Computed values

## AlFO [R3m]
r2SCAN+rVV10 results
E_form: -3.37 eV/atom

## Ba5Hf4O14Pd [P4/m]
r2SCAN+rVV10 results
E_form: -3.42 eV/atom

## ordered Ga0.5Al0.5Bi [I-42d]
LDA results
E_form: 0.07 eV/atom

## Ir6VW [P-6m2]
r²SCAN results
E_form: -0.47 eV/atom

## ordered BeTe0.25Se0.75 [P-43m]
r²SCAN results
E_form: -0.79 eV/atom

## Al4B4Be3Mg [P-43m], spin-restricted
r²SCAN results
E_form: 0.02 eV/atom

## Al2MgSe4 [I-42m]
r2SCAN+rVV10 results
E_form: -1.13 eV/atom

## FeO3Sm [R3c]
r2SCAN+U results
E_form: -2.80 eV/atom
experiment: FeO3Sm (Pnma): formation enthalpy = -1367 kJ/mol (compiled experimental thermochemistry)

## NbO5Ta [Cc]
r²SCAN results
E_form: -2.99 eV/atom

## CsMnGaF7 [C2]
r2SCANh results
E_form: -2.99 eV/atom

## rutile O2Sn [P42/mnm]
r²SCAN results
E_form: -1.86 eV/atom
experiment: formation enthalpy = -138.8 kcal/mol (rutile)

## AgAuSe [Cmme]
r2SCAN+D4 results
E_form: -0.05 eV/atom

## Y2Rh [Fm-3m]
r²SCAN results
E_form: -0.57 eV/atom

## Cu7STl [P4/nmm]
r2SCAN+rVV10 results
E_form: -0.09 eV/atom

## GaN3 [I4/mcm]
HSE06 results
E_form: 0.65 eV/atom

## AsY [P-6m2]
r²SCAN results
E_form: -1.48 eV/atom
experiment: AsY (Fm-3m): formation enthalpy = -324 kJ/mol (298 K, thermochemical tables)

## Ca2NiO5Ti [P21/m]
r2SCAN+rVV10 results
E_form: -2.88 eV/atom

## ordered PtSn0.5Si0.5Se [P21]
r2SCAN+rVV10 results
E_form: -0.65 eV/atom

## B4GaNO6 [F-43m], spin-restricted
r2SCAN+U results
E_form: -2.35 eV/atom

## marcasite LiO2
HSE06 results
E_form: -0.89 eV/atom

## CuGaLiMg [F-43m]
r²SCAN results
E_form: -0.10 eV/atom

## Ir5Li3NiZn [Cm]
PBEsol results
E_form: -0.13 eV/atom

## BeGaNS [R3m]
HSEsol results
E_form: -0.89 eV/atom

## Be4Cu3Rh [Im-3m]
r²SCAN results
E_form: -0.27 eV/atom